According to r2SCAN, MnCrVS4 (space group Cm) has a shear modulus of 48.8 GPa, a Young's modulus of 121 GPa, a Poisson ratio of 0.24, a density of 4.00 g/cm³, a hydrostatic bulk modulus of 76.0 GPa and a universal anisotropy index of 0.10. At the r2SCAN+U level, monoclinic CaV2O4 (space group P21/m, no. 11) shows a distance to the next valence band of its spin of 0.00 eV. According to r2SCAN, orthorhombic Li2(NH3BH3)(BH4)2 (space group Pnma, no. 62) has a nearest neighbours (N–H) of 1.02 Å, a nearest neighbours (B–H) of 1.21 Å and a nearest neighbours (Li–H) of 1.95 Å. At the r2SCAN level, rhombohedral PdHf3S6 (space group R-3, no. 148) shows a plasma frequency of 0.75 eV, a rms Fermi velocity of 2.39 ×10⁵ m/s, a resistivity times mean free path of 221 ×10⁻¹⁶ Ω m², a lowest plasma frequency of 0.70 eV, a highest plasma frequency of 0.85 eV and a resistivity times mean free path along best axis of 177 ×10⁻¹⁶ Ω m². According to r2SCAN+rVV10, hexagonal TaNbSe4 (space group P-6m2, no. 187) has an interband ε2 (0.5 eV) of 0.40, an interband ε2 (0.75 eV) of 0.16, an interband ε2 (1 eV) of 0.34, an interband ε2 (1.25 eV) of 5.8, an interband ε2 (1.5 eV) of 5.2 and an interband ε2 (2 eV) of 4.9. At the r2SCAN+rVV10 level, rhombohedral C18H48Ge4Si (space group R3, no. 146) shows an elastic constant (C11) of 17.0 GPa, an elastic constant (C12) of 6.7 GPa, an elastic constant (C13) of 5.2 GPa, an elastic constant (C33) of 23.3 GPa, an elastic constant (C44) of 5.0 GPa and an elastic constant (C14) of 1.1 GPa. At the r2SCAN level, Gd3RhAu2In3 (space group P-62m) shows a states at Fermi level with spin-orbit coupling of 0.56 per eV per atom. According to r2SCAN, monoclinic TiCuZn11 (space group C2/m, no. 12) has a mean Bader charge (Ti) of 1.27 e, a mean Bader charge (Cu) of -0.32 e and a mean Bader charge (Zn) of -0.09 e. According to r2SCAN, SrRhCuZn (space group R3m) has a permittivity at 633 nm (ε1) of -3.0 and a permittivity at 633 nm (ε2) of 14. According to r2SCAN+rVV10, monoclinic Pt2GeBi3 (space group Pm, no. 6) has a bulk modulus of 100 GPa. According to r2SCAN, the 119Sn Mössbauer spectrum of tetragonal Ti2Ru3Sn (space group P4/mmm, no. 123) has an isomer shift against CaSnO3 or SnO2 (Sn) of 1.21 mm/s, a quadrupole splitting (Sn) of 0.65 mm/s, a field gradient Vzz (Sn) of -7.79 ×10²¹ V/m² and a field gradient's asymmetry (Sn) of 0.00. At the r2SCAN level, hexagonal BaGdZn3GaO7 (space group P63mc, no. 186) shows an other spins edge below the valence band top of 0.15 eV and an other spins edge above the conduction band bottom of 0.06 eV. At the r2SCAN level, hexagonal CaRh2 (space group P63/mmc, no. 194) shows a theoretical band gap of 0.00 eV. Measurements on CaRh2 (Fd-3m) find a band gap of 0 eV (a metal, no gap). At the r2SCAN level, tetragonal Pd14InTe (space group P4/mmm, no. 123) shows an interband ε2 (3 eV) of 11 and an interband ε2 (5 eV) of 5.5. According to r2SCAN, Sr2CmNbO6 (space group P21/c) has an electrons per atom (filled shells, O 2p) of 5.0 and a band centre from the valence band top (filled shells, O 2p) of -2.74 eV. At the r2SCAN+rVV10 level, triclinic C6H10CuN2O6S (space group P-1, no. 2) shows an electrons per atom (filled shells, N 2p) of 3.9, a band centre from the valence band top (filled shells, N 2p) of -5.73 eV, an electrons per atom (filled shells, H 1s) of 0.7, a band centre from the valence band top (filled shells, H 1s) of -6.59 eV, an electrons per atom (filled shells, Cu 3d) of 9.3 and a band centre from the valence band top (filled shells, Cu 3d) of -2.13 eV.